Simulation summary

Task: estimate the PBE+U+D3(BJ) result for NaCuH$_2$O$_2$ (space group C2).
Answer: electron band mass 0.89 m_0

Task: estimate the optB88-vdW result for Zn$_6$SSe$_3$Te$_2$ (space group P3m1).
Answer: reciprocal of the direction-averaged inverse hole effective mass 0.218 m_0, VRH shear modulus G 23.17 GPa, polycrystalline Young's modulus (Hill) 61.94 GPa, elastic stiffness coefficient c$_{11}$ 101.8 GPa and elastic stiffness coefficient c$_{12}$ 48.42 GPa

Task: estimate the r²SCAN result for ZnSiN2 (space group R3m).
Answer: computed energy gap 1.2 eV

Q: What does GGA-PBE give for TiVO$_4$ (space group Pc)?
A: The electron spin polarization in an energy window around E$_F$ is 89.11 % and the highest spin magnetic moment among all atomic sites is 0.922 μB.

Task: estimate the GGA-PBE result for GdGa$_3$O$_6$ (space group R3).
Answer: formation energy -2.1 eV per atom

Task: estimate the CHGNet 0.3.0 (machine-learned potential) result for L12 Ni$_3$Ge.
Answer: polycrystalline P-wave velocity 5.010 km/s, polycrystalline shear wave velocity 1.922 km/s and θ$_D$^el 288.7 K

Task: estimate the GGA-PBE result for Y$_2$CrN$_2$O$_2$ (space group P-6m2) (P = 2.5 GPa).
Answer: magnetic moment 0.2 Bohr magnetons per atom

Q: What does GGA-PBEsol give for HfSnSi$_2$O$_8$ (space group I-4m2) (biaxially strained by -3.6% in the (001) plane, cell otherwise fixed)?
A: The computed energy gap is 3.7 eV.

Q: What does r²SCAN give for Ti$_8$CN$_7$ (space group Cmmm) (+2% (001) biaxial strain)?
A: The density of electronic states g(E) within roughly 0.4 eV on either side of the Fermi level is 0.404 states/eV per atom, the E$_{strain}$ is 14.70 meV/atom and the half-trace of the in-plane stress tensor (compression negative) is 12.00 GPa.

In the lab, AgI (P63mc) shows a highest zone-centre phonon of 112 cm⁻¹ (nanostructure, Raman scattering).
Task: estimate the SevenNet-0+D3(BJ) (machine-learned potential) result for AgI-IV (+3% (001) biaxial strain) (remark: without LO-TO splitting).
Answer: top zone-centre optical mode 117 cm⁻¹

Q: What does GGA-PBEsol give for K$_2$ClBr (space group R-3m) (+1.5% (0001) biaxial strain) (remark: without LO-TO splitting)?
A: The top zone-centre optical mode is 145 cm⁻¹.

Task: estimate the GGA-PBEsol result for Li$_2$AgVO$_4$ (space group P-6m2).
Answer: mean atomic volume 12 Å3/atom

Q: What does GGA-PBEsol give for Ga$_2$AlN$_2$As (space group P3m1)?
A: The mean atomic volume is 15 Å3/atom.

Task: estimate the r2SCAN+rVV10 result for TiSnS$_2$Se$_2$ (space group P-6m2) (P = 6 GPa).
Answer: density of states at the Fermi energy 0.296 states/eV per atom

Q: What does SevenNet-l3i5 (machine-learned potential) give for BaCaZr$_2$O$_6$ (space group Pmm2)?
A: The mean atomic volume is 15 Å3/atom.

Q: What does PBE+D3 give for InGaP$_2$ (space group P3m1) (-0.8% (0001) biaxial strain)?
A: The mean atomic volume is 23 Å3/atom.

Experimentally, MgGeO3 (C2/c) has a volume of 10.88 Å³/atom (293 K, diffraction).
Task: estimate the rigid-ion Morse (force field) result for clinopyroxene MgGeO$_3$ (space group C2/c).
Answer: mean atomic volume 12 Å3/atom

Q: What does rev-vdW-DF2 give for CoCl$_2$ (space group P-3m1) (fixed CoBr$_2$ cell)?
A: The mean NN distance is 2.473 Å and the mean distance d$_{avg}$ of the 3 nearest atoms from the Cl site is 2.473 Å.

Task: estimate the HSE06@PBE result for BiSbO$_4$ (space group Cmmm).
Answer: computed energy gap 1.8 eV

As measured, unstrained VC (Fm-3m) has a volume of 9.14 Å³/atom (diffraction).
Task: estimate the GGA-PBE result for cubic VC (-1.6% (001) biaxial strain).
Answer: mean atomic volume 9 Å3/atom

Q: What does rVV10 give for Zr$_4$SeTe$_7$ (space group P3m1) (fixed Mo$_4$SeTe$_7$ cell)?
A: The mean NN distance is 2.857 Å and the mean distance d$_{avg}$ of the 6 nearest atoms from the Zr site is 2.868 Å.

Task: estimate the GGA-PBEsol result for Sr$_2$PbO$_4$ (space group Pbam).
Answer: lowest zone-center optical phonon frequency (negative if imaginary) 69.07 cm⁻¹, average high-frequency dielectric constant 4.719 and zero-frequency electronic refractive index (directional average) 2.172

Task: estimate the MEAM (force field) result for FePd (space group R-3m) (-1% (10-10) biaxial strain).
Answer: E$_{strain}$ 1.991 meV/atom and half-trace of the in-plane stress tensor (compression negative) -2.368 GPa

Q: What does PET-OMat-S (machine-learned potential) give for Mn$_3$FeNi$_4$ (space group P4/mmm) (-2% (001) biaxial strain)?
A: The mean atomic volume is 12 Å3/atom.

Task: estimate the PBE+D3(BJ) result for PdTeSe (space group P3m1) (+3% biaxial strain in the (0001) plane, other dimensions held) (remark: doubtful).
Answer: avg. Fermi velocity v$_F$ 5.634 10⁵ m/s

Q: What does GGA-PBEsol give for Mg$_2$Co$_3$O$_5$ (space group Imm2)?
A: The formation energy is -1.5 eV per atom.

As measured, unstrained SrLaGaO4 (alloy, I4/mmm) has a highest zone-centre phonon of 663.2 cm⁻¹ (300 K, infrared reflectance fit).
Q: What does GGA-PBEsol give for SrLaGaO$_4$ (space group I4mm) (biaxially strained by -1.5% in the (100) plane, cell otherwise fixed) (remark: without LO-TO splitting)?
A: The top zone-centre optical mode is 704 cm⁻¹.

Task: estimate the GFN1-xTB (tight binding) result for SiGe (space group Cm) (+0.8% (010) biaxial strain).
Answer: mean atomic volume 23 Å3/atom

Task: estimate the RPBE result for CdIn2Se4 (space group I-42m) (at 3 GPa).
Answer: mean atomic volume 29 Å3/atom

Q: What does GGA-PBEsol give for MnFePtNi (space group Pmmm) (remark: doubtful: it includes the strain energy of another functional's geometry)?
A: The formation energy is -0.1 eV per atom.

Task: estimate the GGA-PBEsol result for Hf$_2$ZrTiO$_8$ (space group Pmm2).
Answer: computed energy gap 2.3 eV

When Mn (I-43m) is measured, the volume is 12.20 Å³/atom (diffraction).
Q: What does r²SCAN give for Mn (space group Fm-3m)?
A: The mean atomic volume is 10 Å3/atom.